DFT results

* Sc₂TeS₂ in Immm: r2SCAN's bands fitted to HSE06's (with spin-orbit coupling) band-gap energy of the bands employed, from HSE06 with spin-orbit coupling (SOC) 1.28 eV
* Pd₄Al in P2₁3: r2SCAN, from the Fermi surface average unscreened plasma frequency 3.50 eV
* In3Se2S2 in C2/m: r2SCAN meta-GGA current spin polarization P (majority minus minority) 0.00 %, smallest unscreened plasma frequency for any polarisation direction 1.67 eV, maximum directional plasma frequency ωp,max 4.04 eV, bulk resistivity times mean free path, ρ0λ 34.1 10⁻¹⁶ Ω m², resistivity–mean free path product along the most favorable axis 24.7 10⁻¹⁶ Ω m², ρ0λ along the worst transport axis 133.5 10⁻¹⁶ Ω m²
* SbTeSe₄ in P2/m: r2SCAN+rVV10 current spin polarization P (majority minus minority) 0.00 %, root mean square Fermi velocity 4.34 10⁵ m/s, smallest unscreened plasma frequency for any polarisation direction 2.45 eV, bulk resistivity times mean free path, ρ0λ 32.4 10⁻¹⁶ Ω m², resistivity–mean free path product along the most favorable axis 28.6 10⁻¹⁶ Ω m², ρ0λ along the worst transport axis 37.7 10⁻¹⁶ Ω m²
* Zn3MoN4 in Pmn21, elements: metals: HSE06 hybrid DFT lowest antisite pair formation energy 4.32 eV
* Ta₂GaC MAX phase in P6₃/mmc: r2SCAN, with independent particles film k at 365 nm 2.70, 365 nm refractive index (RI) of the film 3.13
* Bi₃InSe₆ in P2₁/m: HSE06 hybrid DFT theoretical E_gap 1.19 eV [expt.: Bi1.5In0.5Se3 (alloy, R-3m): band gap 0.6 eV (film, optical)]
* BaY2O4 in Pnma, (001) surface: r2SCAN meta-GGA specific surface energy 0.93 J/m^2
* ZnCN2 in I-42d: AMSET without the carriers' screening of phonons (r2SCAN's bands fitted to HSE06's, with spin-orbit coupling) AMSET-calculated hole mobility μh at 600 K 2 cm2/V·s, AMSET power factor S²σ at optimal hole doping at 600 K 5.9 μW/(cm K²), AMSET thermopower at 600 K for 10¹⁹ cm⁻³ hole doping 561 uV/K, figure of merit zT at 600 K and optimal hole doping, using an assumed value of κl 0.30, hole mobility μh at 600 K along the second-highest-mobility axis (AMSET) 1 cm2/V·s, Fröhlich scattering rate for holes in the pristine material at 600 K 454.3 per ps
* Te₃Se in C2/m: r2SCAN+rVV10 net magnetic moment μ 0.00 μB per atom
* Zr₃Ir in I-42m, (321) slab: r2SCAN meta-GGA specific surface energy 1.84 J/m^2
* AgZn(SeO₄)₂ in C2/m: r2SCAN meta-GGA heat of formation -0.75 eV atom⁻¹
* ZrTiC in Imma: r2SCAN meta-GGA net magnetic moment μ 0.00 μB per atom
* CaLaFeVO₆ in Pc: r2SCAN meta-GGA shear modulus 80 GPa, Young's modulus E 209 GPa
* Nd₂NCl in P6₃/mmc: r2SCAN meta-GGA V/N 20.6 Å3/atom
* Ca2P2Se6 in P21/c, temperature: 300, bands: hse06, carriers: electrons, doping: 19: AMSET without the carriers' screening of phonons (r2SCAN's bands fitted to HSE06's, with spin-orbit coupling) S (AMSET, ne = 10¹⁹ cm⁻³, T = 300 K) -403 uV/K, maximum n-type power factor at 300 K (AMSET) 4.2 μW/(cm K²), (S²σ)_max along the best-performing axis (n-type, T = 300 K, AMSET) 6.3 μW/(cm K²), n-type power factor anisotropy at 300 K (AMSET, best-axis peak over worst-axis value at the same doping) 2.6, maximum n-type thermoelectric figure of merit at 300 K for an assumed κL 0.11
* Ti₃Pt in Pm-3n: r2SCAN meta-GGA average interband ε2 from 800 to 2500 nm 52.2, mean absorption cross section per unit volume of a small sphere in water at wavelengths from 700 to 1350 nm 3.2 μm² per μm³, mean absorption cross section per unit volume of a small sphere in water at wavelengths from 400 to 700 nm 17.5 μm² per μm³
* Al₂GeS in I-42d: ensemble Monte Carlo (on r2SCAN's valleys corrected by HSE06) v_drift (electrons, F = 100 kV/cm) 1.26 10⁷ cm/s
* chalcopyrite silver gallium telluride: DD-RSH-CAM with spin-orbit coupling theoretical difference between the lowest direct and fundamental band gaps (E_dir − Eg) in DD-RSH-CAM 0.00 eV
* NaP₂ in C2/m: r2SCAN meta-GGA V/N 21.3 Å3/atom
* CsCuScS₃ in Cmcm: r2SCAN+rVV10 (remark: the magnetic order is undecided) largest atomic magnetic moment 0.25 μ_B, μ0M 0.00 T, magnetic energy difference ΔE = E_other − EFM (lowest-energy other order) -3 meV per magnetic atom
* silver diphosphide (AgP₂) in P2₁/c: r2SCAN meta-GGA bulk elastic modulus 72 GPa
* PbSb₂Te₄ in R-3m: r2SCAN+rVV10 theoretical E_gap 0.48 eV
* RbAg₂AsS₄ in I-42m: HSE06 hybrid DFT heat of formation -0.45 eV atom⁻¹